Computed values

GGA-PBEsol predicts that Ba<sub>3</sub>O<sub>7</sub>Ti<sub>2</sub> (space group Fmm2) (ε<sub>biax</sub> = +2% in the (001) plane) has a volume of 14 Å³ per atom.

GGA-PBE gives GeN<sub>8</sub>Si<sub>4</sub>Sn (space group Pm) (ε<sub>biax</sub> = +0.5% in the (001) plane) a volume of 12 Å³ per atom.

PET-OMat-S (machine-learned potential) predicts that LiPbTiH6 (space group F-43m) (-1% biaxial strain in the (001) plane) has a volume of 12 Å³ per atom.

GGA-PBEsol gives AlTaO4 (space group Cmc21) a volume of 12 Å³ per atom. When AlTaO4 (C2/m) is measured, the volume is 11.73 Å³/atom (diffraction).

WC predicts that Cs2TiF6 (space group P-3m1) has a volume of 18 Å³ per atom. Experimentally, it has a volume of 18.59 Å³/atom (295 K, diffraction).

PET-MAD-S 1.6 (machine-learned potential) predicts that alpha-N<sub>4</sub>Si<sub>3</sub> has a volume of 10 Å³ per atom. Experimentally, it has a volume of 10.49 Å³/atom (diffraction).

GFN1-xTB (tight binding) predicts that C<sub>14</sub>GeSi (space group Imm2) (ε<sub>biax</sub> = +1.5% in the (001) plane) has a volume of 7 Å³ per atom.

GGA-PBE gives B5N2P3 (space group Imm2) (+1% biaxial strain in the (010) plane) a volume of 9 Å³ per atom.

CHGNet 0.3.0 (machine-learned potential) gives GeHfO<sub>8</sub>Zr<sub>2</sub> (space group Pmm2) a volume of 11 Å³ per atom.

MACE-MPA-0 (machine-learned potential) gives GeO<sub>8</sub>Si<sub>3</sub> (space group R3m) a volume of 18 Å³ per atom.

SevenNet-l3i5 (machine-learned potential) predicts that tetragonal Mn₂Na₂CS (space group P4mm, #99) (remark: doubtful: it relaxed to a cell whose proportions differ from the given one's by over 8%) has a volume of 19 Å³ per atom.

r²SCAN predicts that β′-AuZn has a volume of 16 Å³ per atom. In experiments on it, the volume is 15.58 Å³/atom (diffraction).

PBE+U gives orthorhombic GaFeK₂F₇ (space group Imma, #74) a volume of 15 Å³ per atom.

PET-MAD-S 1.6 (machine-learned potential) predicts that Ge<sub>2</sub>HfO<sub>6</sub>Zr (space group I4mm) (under 6 GPa pressure) has a volume of 13 Å³ per atom.

GFN1-xTB (tight binding) gives zinc-blende AlP (space group F-43m) (+3.6% uniaxial strain along [110]) a volume of 22 Å³ per atom.

Stillinger-Weber (force field) gives CdTe (under uniaxial strain of +0.5% in the [001] direction) a volume of 34 Å³ per atom. Experiment gives unstrained CdTe (F-43m) a volume of 34.01 Å³/atom (diffraction).